When BeTe (P4_2/mnm, No. 136) is calculated with r2SCAN meta-GGA (remark: without LO-TO splitting), the maximum zone-center phonon frequency (no LO-TO splitting) is 505 1/cm. Measurements on BeTe (F-43m) find a highest zone-centre phonon of 461 cm⁻¹ (film, Raman scattering). When Mg2Hg2Se3Te (R3m) is calculated with vdW-DF3-opt1 (remark: doubtful: it includes the strain energy of another functional's geometry), the formation enthalpy is -0.6 eV atom⁻¹. When Tl3SO4F (P-43m, No. 215) is calculated with vdW-DF3-opt2, the lowest optical phonon frequency at Γ (imaginary shown as negative) is -39.97 1/cm. We ran GGA-PBEsol on K2NaAsBr2Cl4 (I4/mmm) and found that its average electron effective mass is 0.49 m₀. When SbInF6 (R-3, No. 148) is calculated with SCAN+rVV10 (remark: doubtful), the reciprocal of the direction-averaged inverse hole effective mass is 1.791 m₀. We ran HSE06 hybrid DFT on ordered Cd0.8Hg0.2Se (R3m, No. 160) (at a pressure of 8 GPa) and found that its V/N is 26 Å3/atom. We ran PET-MAD-S 1.6+D3(BJ) (machine-learned potential) on PtS2Cl2 (C2/m, No. 12) (under uniaxial strain of +2.4% in the [010] direction) and found that its V/N is 21 Å3/atom. When La2PdIrGa4 (Amm2, No. 38) is calculated with r2SCAN meta-GGA, the formation enthalpy is -0.8 eV atom⁻¹.